{"compound": "As5Sn2", "space_group": "C2/m, #12", "method": "HSE06 hybrid DFT", "theoretical band gap [eV]": 0.49}
{"compound": "trifluorosulfonium tetrafluoroborate", "space_group": "I-42m, #121", "system": "element: S", "method": "the Bethe-Salpeter equation for an X-ray absorption spectrum (on r2SCAN's bands)", "cross-section at the first peak of the S K edge by the Bethe-Salpeter equation [Mb]": 1.46}
{"compound": "hR3-calcium disilicide", "method": "r2SCAN meta-GGA", "formation energy [eV per atom]": -0.43, "expt.": "CaSi2 (6-layer polytype, R-3m): formation enthalpy = -113.4 kJ/mol (powder, 298 K, Knudsen effusion mass spectrometry and microbalance)"}
{"compound": "CuMoO6V", "space_group": "C2, #5", "method": "PBEsol+U", "remark": "without LO-TO splitting", "highest zone-center phonon frequency [cm⁻¹]": 972}
{"compound": "hafnium dibromide", "space_group": "P63/mmc, #194", "system": "temperature: 600, bands: hse06, carriers: holes, doping: 19", "method": "strained cells' levels (r2SCAN, without spin-orbit coupling)", "holes' deformation potential [eV]": 1.2}
{"compound": "LiSe2Ta", "space_group": "P63/mmc, #194", "system": "temperature: 300", "method": "Boltzmann equation in PET-MAD, on a structure that the potential relaxed and DFT didn't", "mean lattice thermal conductivity at 300 K by the Boltzmann equation in a learned potential [W/(m K)]": 8.38, "lattice thermal conductivity in its best direction at 300 K by the Boltzmann equation in a learned potential [W/(m K)]": 10.93, "lattice thermal conductivity in its worst direction at 300 K by the Boltzmann equation in a learned potential [W/(m K)]": 3.29, "ratio of the best direction's lattice thermal conductivity to the worst's at 300 K by the Boltzmann equation in a learned potential": 3.32, "mean lattice thermal conductivity with one isotope of each element at 300 K by the Boltzmann equation in a learned potential [W/(m K)]": 8.66, "mean width of the phonons, as a share of their frequency, at 300 K by the Boltzmann equation in a learned potential [%]": 2.47}
{"compound": "AlN3Ti4", "space_group": "P63/mmc, #194", "method": "r2SCAN meta-GGA", "net magnetic moment [μB per atom]": 0.00}
{"compound": "LuO3V perovskite", "method": "r2SCAN+U, with HSE06's ε∞", "static dielectric constant": 17.3}
{"compound": "CaFe2O4-type calcium gallate", "method": "r2SCAN meta-GGA", "density [g/cm³]": 5.63, "energy above competing phases [meV/atom]": 8, "cohesive energy [eV/atom]": 5.18}
{"compound": "platinum diselenide", "space_group": "R-3m, #166", "method": "r2SCAN meta-GGA", "electronic permittivity by r2SCAN": 14.22}
{"compound": "CsPbSb", "space_group": "P3m1, #156", "method": "HSE06 hybrid DFT", "theoretical least direct gap [eV]": 0.87}
{"compound": "RuTe2", "space_group": "Pa-3", "method": "r2SCAN meta-GGA", "density [g/cm³]": 8.85, "energy above competing phases [meV/atom]": 11, "cohesive energy [eV/atom]": 4.00, "expt.": "density = 9.066 g/cm³ (pyrite)"}
{"compound": "hexagonal perovskite barium nickelate", "system": "temperature: 900, bands: hse06, carriers: electrons, doping: 19", "method": "phonons at Γ and the response to a field (r2SCAN+U)", "polar phonon's effective energy [meV]": 30}
{"compound": "COs3Tc2(0001) slab", "space_group": "P-6m2, #187", "method": "r2SCAN meta-GGA", "surface energy [J/m²]": 3.19}
{"compound": "TlAlTe2", "space_group": "I-42d", "method": "HSE06+D3, of the electrons alone, at long wavelengths", "birefringence": 0.359, "refractive index": 2.904}
{"compound": "Fe2NiSi6", "space_group": "Immm, #71", "method": "r2SCAN meta-GGA", "volume [Å³ per atom]": 12.8}